Computed values

Task: estimate the DFT-LDA result for the (110) surface of zinc-blende AlAs (F-43m) (4.1 Å film).
Answer: ionization potential 5.84 eV
As measured, AlAs (F-43m) has an ionisation energy of 6 eV.

Q: What does DFT (PBEsol) give for the (110) facet of chalcopyrite CdSnAs₂ (I4̄2d) (6.5-Å-thick slab)?
A: The surface energy is 0.57 J/m².

Q: What does AM05 give for the (101) facet of NbNiSi (P4₂/mmc) (13.2-Å-thick slab)?
A: The density of states within about 0.2 eV of the Fermi level is 0.882 states/eV per atom.

Q: What does HSE06@PBE give for ordered In₀.₅Al₁.₅O₃ (R3̄)?
A: The theoretical widest gap near the Fermi level is 5.564 eV and the theoretical gap between filled and empty levels is 5.564 eV.

Task: estimate the DFT (PBE) result for Mo substituting for W in tetragonal WSi2 (I4/mmm) (1 in 9).
Answer: lattice constant a 3.228 Å, lattice constant c 7.867 Å, mean distance from the doped site to its 10 nearest neighbours 2.626 Å and change in volume per atom -0.072 %

Q: What does MACE-MPA-0 (machine-learned potential) give for rock salt ScS (Fm3̄m)?
A: The volume is 17.6 Å³ per atom.
Experimentally, it has a volume of 17.23 Å³/atom (diffraction).

Task: estimate the DFT (PBEsol) result for V(N)⁰ (next to 2 Al and 4 Sc) in ordered Sc₀.₇₅Al₀.₂₅N (C2/m) (48 atoms per supercell, pure elements as reference).
Answer: formation energy 3.25 eV

Task: estimate the DFT (r2SCAN) result for IrCu₂Al₃ (C2/m).
Answer: density of states within about 0.4 eV of the Fermi level 0.232 states/eV per atom